{"formula": "WIr2Al", "sg": "No. 123", "xc": "PBEsol", "bulk resistivity at room temperature [μΩ·cm]": 6}
{"formula": "CsNaS", "sg": "No. 129", "case": "at 1.5 GPa", "xc": "PBEsol", "conduction-band effective mass [m_e]": 0.59}
{"formula": "boron nitride (BN)", "sg": "No. 187", "case": "biaxial ε_∥ = +1.5%, (0001) plane", "xc": "GW (G0W0@PBE)", "calculated E_g [eV]": 5.8, "experiment": "unstrained BN (P-6m2): optical gap 6.04 eV (deep-UV cryogenic micro-photoluminescence of the exciton)"}
{"formula": "ordered Ge0.5Si0.5C", "sg": "No. 187", "xc": "HSE06@PBE", "calculated E_g [eV]": 2.1}
{"formula": "tin(IV) oxide (SnO2)", "sg": "No. 122", "xc": "MACE-MPA-0 (machine-learned potential)", "E_form [eV atom⁻¹]": -1.5, "experiment": "SnO2 (tetragonal, P42/mnm): formation enthalpy -580.7 kJ/mol (298 K)"}
{"formula": "Rb2PtSe2", "sg": "Immm", "xc": "HSE06@PBE", "calculated minimum direct energy gap [eV]": 2.675}
{"formula": "face-centered cubic gold", "case": "biaxial ε_∥ = +2%, (001) plane", "xc": "PBEsol", "crystal density [g/cm^3]": 19.15, "mean nearest-neighbour distance [Å]": 2.866, "shortest center-to-vertex distance in the Au coordination polyhedron [Å]": 2.866, "longest Au bond length in the first coordination shell [Å]": 2.944, "relative change in the (001) interplanar spacing [%]": -3.455, "experiment": "unstrained Au (Fm-3m): density 19.3 g/cm³ (pure)"}
{"formula": "TiSiCN", "sg": "No. 123", "xc": "PBEsol", "bulk elastic modulus [GPa]": 228}
{"formula": "TiWN", "sg": "No. 156", "xc": "PBEsol", "bulk elastic modulus [GPa]": 273}
{"formula": "ω-titanium", "xc": "PBEsol", "unit-cell edge length a [Å]": 4.515, "c-axis length [Å]": 2.800, "crystal density [g/cm^3]": 4.825, "mean nearest-neighbour distance [Å]": 2.671, "experiment": "a = 4.625, c = 2.813 Å (ω, hexagonal, 298 K); Ti (α, hcp, P63/mmc): density 4.51 g/cm³ (293 K)"}
{"formula": "Ag2In3", "sg": "No. 164", "xc": "PBEsol", "remark": "without LO-TO splitting", "highest phonon wavenumber at q = 0 (without LO–TO splitting) [cm^-1]": 139}
{"formula": "TiNi2Sn", "sg": "Fm-3m", "case": "at 4 GPa", "xc": "PBEsol", "unit-cell edge length a [Å]": 5.995, "crystal density [g/cm^3]": 8.756, "mean nearest-neighbour distance [Å]": 2.596, "shortest center-to-vertex distance in the Sn coordination polyhedron [Å]": 2.596, "longest Sn bond length in the first coordination shell [Å]": 2.596, "volumetric strain [%]": -2.154, "experiment": "TiNi2Sn (AlCu2Mn type, Fm-3m) at ambient pressure: a = 6.089 Å (powder), density 8.35 g/cm³ (powder, X-ray density)"}
{"formula": "cubic perovskite barium metastannate", "xc": "PBEsol", "conduction-band effective mass [m_e]": 0.15, "experiment": "BaSnO3 (cubic perovskite, Pm-3m): electron mass 0.19 m_e (film, 1.6e+19 carriers per cm³, n-type doped)"}
{"formula": "Na2LiY3S6", "sg": "C2/m", "xc": "PET-OMAD-S (machine-learned potential)", "polycrystalline transverse sound velocity [km s⁻¹]": 2.905, "Debye characteristic temperature from elastic data [K]": 345.9}
{"formula": "hexagonal cadmium(II) selenide", "xc": "vdW-DF-C09", "calculated E_g [eV]": 0.7, "experiment": "band gap 1.8 eV (hexagonal)"}
{"formula": "Ga2AlN3", "sg": "No. 119", "case": "at the lattice parameters of In2AlN3", "xc": "r2SCAN", "calculated E_g [eV]": 1.4, "experiment": "Ga2AlN3 (alloy, P63mc): band gap 4.09 eV (film, photoluminescence peak)"}
{"formula": "TaTiC2", "sg": "No. 123", "xc": "PBEsol", "V/N [Å^3/atom]": 10}
{"formula": "wurtzite CdS", "sg": "P63mc", "xc": "PBE", "elastic stiffness c33 [GPa]": 85.67, "elastic stiffness c44 [GPa]": 14.96, "VRH Poisson's ratio": 0.355, "polycrystalline longitudinal elastic wave velocity v_l [km s⁻¹]": 4.074, "polycrystalline transverse sound velocity [km s⁻¹]": 1.931, "Debye characteristic temperature from elastic data [K]": 218.3, "experiment": "C33 91.83 GPa (B4 (α-ZnS type), 300 K), C44 14.7 GPa (hexagonal, single crystal, 293 K, ultrasonic), Poisson's ratio 0.38 (hexagonal, 293 K, polycrystal average from single-crystal data), longitudinal speed of sound 4.24 km/s (wurtzite), transverse speed of sound 1800 m/s (hexagonal, class 6mm, piezoelectrically stiffened shear mode v4D), Debye temperature 215 K (wurtzite, calorimetric, low-temperature limit)"}
{"formula": "TiSiC2", "sg": "No. 115", "case": "at the lattice parameters of GeSiC2", "xc": "r2SCAN", "harmonic average of the effective mass of holes over crystal directions [m_e]": 1.186}
{"formula": "PtRh", "sg": "P-3m1", "xc": "r2SCAN", "N(E) within ~0.2 eV of E_F [states/eV per atom]": 1.704, "mean Fermi speed [10⁵ m/s]": 3.347, "direction-averaged Drude plasma frequency [eV]": 7.027, "in-plane Drude plasma frequency [eV]": 7.433, "intraband plasma energy for polarisation parallel to the c axis [eV]": 6.136, "ρ × λ (directional average) [10⁻¹⁶ Ω m²]": 5.040}
{"formula": "Ag2BC2", "sg": "No. 139", "xc": "PBEsol", "crystal density [g/cm^3]": 6.825, "mean nearest-neighbour distance [Å]": 1.764, "unit-cell edge length a [Å]": 3.078, "c-axis length [Å]": 12.87, "mean bond length between the Ag site and its 5 nearest neighbours [Å]": 2.363}
{"formula": "InAlO3", "sg": "No. 160", "case": "biaxial ε_∥ = +2.4%, (0001) plane", "xc": "PBEsol", "V/N [Å^3/atom]": 11}
{"formula": "ordered Sn0.375Si0.625", "sg": "No. 215", "xc": "HSE06", "calculated E_g [eV]": 1.0}
{"formula": "RbKTe", "sg": "F-43m", "xc": "PBEsol", "conduction-band effective mass [m_e]": 0.29}